Calculations on Al2O3 (R3m) (+1.5% biaxial strain in the (0001) plane) with HSE06 yield a theoretical smallest direct gap of 5.758 eV. Experiment gives unstrained Al2O3 (R-3c) a band gap of 8.8 eV.
With RS-DDH, we obtain for strontium calcium lead telluride (Sr2CaPbTe4) (P2/m) a theoretical smallest direct gap of 2.943 eV.
With PBEsol+D3(BJ), we obtain for Na8SF6 (R-3) (using the Ag8SF6 cell parameters) a theoretical smallest direct gap of 2.892 eV.
Calculations on Hf2SnS2Se4 (P3m1) (under biaxial strain of -1.5% in the (0001) plane) with optB86b-vdW (remark: doubtful: the gap is so narrow that the bands may be crossed or inverted) yield a theoretical smallest direct gap of 1.110 eV.
Calculations on ordered In0.75Ga0.25P (R3m) with r2SCAN yield a theoretical smallest direct gap of 0.897 eV. Measurements on In0.75Ga0.25P (P63mc) find a band gap of 1.6 eV (nanostructure, 10 K, photoluminescence assigned to band-to-band emission).
Calculations on ordered AlP0.4As0.6 (I-4m2) with HSE06 yield a theoretical smallest direct gap of 2.272 eV.
Calculations on GaAl2PAs2 (Imm2) with MN12-SX yield a theoretical smallest direct gap of 2.487 eV.
Calculations on barium hafnium nitride (BaHfN2) (I-42d) (using the BaTiN2 cell parameters) with HSE06 yield a theoretical smallest direct gap of 3.496 eV. As measured, unstrained BaHfN2 (P4/nmm) has a smallest direct gap of 2.18 eV (298 K, diffuse reflectance).